Simulation summary

DFT-PBE predicts that Co₂OSeI₂ (space group P4mm, No. 99) has a volume per atom of 22.3 Å3/atom. DFT-PBEsol gives Ga₂AlP₃ (space group I4̄m2, No. 119) (-1.5% biaxial strain in the (001) plane) an elastic strain energy of 4.150 meV per atom and a direction-averaged in-plane stress σ_ip (positive for tension) of -2.143 GPa. DFT-r2SCAN predicts that AsNbO₄ (space group Pnna, No. 52) has an average electron effective mass of 1.08 m_0. PET-MAD-S 1.6 (machine-learned potential) gives K₅RbS₆ (space group Amm2, No. 38) (-3% biaxial strain in the (100) plane) a volume per atom of 30.2 Å3/atom. DFT-r2SCAN predicts that Pd₃Nb₂Se₈ (space group Pbam, No. 55) (remark: doubtful) has a directionally averaged hole effective mass (harmonic mean) of 0.739 m_0. DFT-PBE predicts that HfSiC₂ (space group P3m1, No. 156) (+1.5% shear strain between [1-100] and [0001]) has a min. optical phonon freq. at Γ (imag. as negative) of 26.50 1/cm. PET-OMat-S (machine-learned potential) predicts that SnAl₃ (space group Cmmm, No. 65) has a min. optical phonon freq. at Γ (imag. as negative) of 53.36 1/cm. PET-OMAD-S (machine-learned potential) gives Sn₂CdIn (space group Fm3̄m, No. 225) a volume per atom of 25.0 Å3/atom. DFT-r2SCAN gives Nb₅MoC₃B₃ (space group P3m1, No. 156) (at 5 GPa) a near-Fermi-level density of states (DOS, window half-width ≈ 0.4 eV) of 0.410 states/eV per atom. WC predicts that hcp copper (-1.2% biaxial strain in the (11-20) plane) has a volume per atom of 11.4 Å3/atom. When unstrained Cu (Fm-3m) is measured, the volume is 11.81 Å³/atom (diffraction). rSCAN gives molybdenum mononitride (space group P6₃/mmc, No. 194) a near-Fermi-level density of states (DOS, window half-width ≈ 0.2 eV) of 0.368 states/eV per atom. DFT-PBE gives Ta5NbC6 (space group Pmmm) (+1.5% biaxial strain in the (001) plane) an a of 3.210 Å, a cell length b of 4.550 Å, a unit-cell parameter c of 9.431 Å, a density ρ of 12.90 g cm⁻³, a mean nearest-neighbour (NN) spacing of 2.243 Å and a minimum first-shell distance around C of 2.236 Å. SevenNet-0 (machine-learned potential) predicts that cubic perovskite LAO has a formation energy per atom of -3.34 eV per atom. In experiments on La2Al2O6 (R-3c), the formation enthalpy is -3588 kJ/mol (298 K). DFT-r2SCAN predicts that LuYAl₂O₆ (space group Imm2, No. 44) (remark: doubtful) has a directionally averaged hole effective mass (harmonic mean) of 1.072 m_0. DFT-PBE gives hexagonal cadmium sulphide (remark: without LO-TO splitting) a highest optical phonon frequency at Γ of 281 1/cm. When CdS (F-43m) is measured, the highest zone-centre phonon is 246 cm⁻¹ (film, 4.1 nm, 100 K, in situ resonant Raman). DFT (LDA) gives tantalum carbide (space group P6̄2m, No. 189) a K_0 of 290 GPa. Experiment gives TaC (Fm-3m) a bulk modulus of 330 GPa (298 K, isothermal). MACE-MPA-0 (machine-learned potential) predicts that TiTaCo₂Si₂ (space group Pmn2₁, No. 31) (+1.5% uniaxial strain along [001], other dimensions held) has an elastic strain energy of 3.219 meV per atom and a tension-positive uniaxial stress of 5.167 GPa. HSE06@PBE predicts that silicon carbide (space group P3m1, No. 156) (at 3 GPa) has a calculated smallest direct gap of 3.923 eV. Experiment gives SiC (3C, F-43m) at ambient pressure a smallest direct gap of 6.0 eV (298 K). PET-MAD-S 1.6+D3(BJ) (machine-learned potential) gives Al3AsSb2 (space group Imm2) (remark: without LO-TO splitting) a highest optical phonon frequency at Γ of 344 1/cm. MS2 gives MoSn₂ (space group P6₂22, No. 180) a calculated smallest direct gap of 0.556 eV. DFT-PBEsol predicts that TaW3C2N2 (space group Pmm2) (+1% biaxial strain in the (001) plane) has an a of 2.935 Å, a cell length b of 5.719 Å, a unit-cell parameter c of 4.997 Å, a density ρ of 15.53 g cm⁻³, a mean nearest-neighbour (NN) spacing of 2.189 Å and a minimum first-shell distance around N of 2.180 Å. PET-OMat-S (machine-learned potential) predicts that TiVSi₄ (space group F222, No. 22) (-3.6% biaxial strain in the (100) plane, other dimensions held) has an elastic strain energy of 50.73 meV per atom and a direction-averaged in-plane stress σ_ip (positive for tension) of -18.28 GPa. DFT-PBE gives TaVC₂ (space group P4/mmm, No. 123) a K_0 of 308 GPa. optB88-vdW gives RuAsI (space group P6̄m2, No. 187) (on the lattice of MoAsI) a calculated energy band gap of 0.00 eV. DFT-r2SCAN predicts that CaPd₂Ge₂ (space group I4/mmm, No. 139) (+3% biaxial strain in the (001) plane) has an out-of-plane strain normal to (001) of -3.468 %. vdW-DF-cx gives In₃Ga₂AsSb₄ (space group R3m, No. 160) (-2.4% biaxial strain in the (0001) plane) a volume per atom of 31.0 Å3/atom. DFT-PBEsol predicts that Mn₂ZnAl (space group P4/mmm, No. 123) has a total magnetic moment per atom of 1.25 Bohr magnetons per atom. r2SCAN+D4 gives wurtzite AlAs (space group P63mc) a calculated smallest direct gap of 2.325 eV. Experimentally, AlAs (F-43m) has a smallest direct gap of 3.1 eV (300 K, at Gamma). vdW-DF-cx gives Co₂Ni₂SiGe (space group Pm, No. 6) a near-Fermi-level density of states (DOS, window half-width ≈ 0.4 eV) of 0.768 states/eV per atom, a spin polarization near the Fermi level of -15.19 % and a maximum site-projected spin moment of 0.391 μB. DFT-PBE predicts that HgCuAs (space group P4/nmm, No. 129) (at 1.5 GPa) has a near-Fermi-level density of states (DOS, window half-width ≈ 0.2 eV) of 0.339 states/eV per atom. DFT-r2SCAN predicts that a 2D sheet of carbon (+2% biaxial strain in its plane) has an elastic strain energy of 26.32 meV per atom and a mean in-plane stress (σ_xx + σ_yy)/2 (negative in compression) of 7.808 N/m. MACE-MPA-0 (machine-learned potential) gives ZrSiO4 (space group Cmmm) (at 3 GPa) a volume per atom of 10.4 Å3/atom. Experimentally, ZrSiO4 (I41/amd) at ambient pressure has a volume of 10.99 Å³/atom (diffraction).